Computed values

Task: estimate the SevenNet-0 (machine-learned potential) result for orthorhombic Co5CuTi6 intermetallic (Cmmm, #65).
Answer: formation energy per atom -0.39 eV/atom

Q: What does r²SCAN give for cubic CaSiO3 perovskite (under biaxial strain of -0.75% in the (001) plane)?
A: The V/N is 9.1 Å³/atom.
In experiments on unstrained CaSiO3 (P-1), the volume is 13.36 Å³/atom (diffraction).

Q: What does r²SCAN give for tetragonal NbV3 intermetallic (P4/nmm, #129)?
A: The density of electronic states g(E) within roughly 0.2 eV on either side of the Fermi level is 1.470 states/eV per atom.

Task: estimate the rev-vdW-DF2 result for rhombohedral SbAlPAs (R3m, #160).
Answer: V/N 24.4 Å³/atom

Q: What does PBEsol+DMFT give for orthorhombic CoPdNi intermetallic (Imm2, #44) (under biaxial strain of -0.8% in the (001) plane)?
A: The calculated band gap is 0.00 eV.

Task: estimate the GGA-PBEsol result for tetragonal calcium silicide CaSi2 (P4_2/mnm, #136).
Answer: formation energy per atom 0.39 eV/atom
Experimentally, CaSi2 (6-layer polytype, R-3m) has a formation enthalpy of -113.4 kJ/mol (powder, 298 K, Knudsen effusion mass spectrometry and microbalance).

Q: What does evGW0@r2SCAN give for triclinic nickel tantalum chloride NiTa2Cl12 (P-1, #2) (uniaxially strained by -1.2% along [100])?
A: The calculated band gap is 4.63 eV.

Task: estimate the rev-vdW-DF2 result for trigonal Zr3VS3Se5 (P3m1, #156).
Answer: total magnetic moment per atom 0.09 Bohr magnetons per atom

Task: estimate the LDA result for Ru2RhNi2Ga5 (R-3m) (+1% uniaxial strain along [0001]).
Answer: density of electronic states g(E) within roughly 0.2 eV on either side of the Fermi level 0.410 states/eV per atom, ΔE vs. the undeformed cell 0.831 meV per atom and σ_uniaxial (tensile > 0) 2.169 GPa

Task: estimate the SevenNet-l3i5 (machine-learned potential) result for orthorhombic lead titanium tin oxide PbTi2SnO6 (Amm2, #38) (uniaxially strained by -0.5% along [100]).
Answer: V/N 14.3 Å³/atom

Task: estimate the r²SCAN result for monoclinic Ta2W5 intermetallic (C2/m, #12).
Answer: mean first-shell distance at the W site 2.870 Å

Q: What does r²SCAN give for Nb3Ga2 (P4/mbm)?
A: The ρ is 8.314 g/cm^3, the average distance from each atom to its closest neighbor is 2.571 Å, the lattice parameter a is 6.901 Å, the cell parameter along the c axis is 3.508 Å and the mean bond length between the Ga site and its 9 nearest neighbours is 2.678 Å.
As measured, it has a = 6.922, c = 3.5 Å (diffraction).

Q: What does LDA give for tetragonal ordered Cd0.5Hg0.5S (P4/mmm, #123)?
A: The bulk modulus B is 92 GPa.

Q: What does optPBE-vdW give for rhombohedral tin iodide SnI3 (R-3, #148)?
A: The V/N is 50.4 Å³/atom.

Task: estimate the GGA-PBEsol result for tetragonal iron aluminum germanide Fe5Al4Ge (P4/mmm, #123).
Answer: bulk modulus B 196 GPa

Task: estimate the TPSS result for orthorhombic ordered Ba0.25Sr0.5Ca0.25S (Cmmm, #65) (under biaxial strain of -1% in the (001) plane) (remark: doubtful).
Answer: electron effective mass 0.42 m₀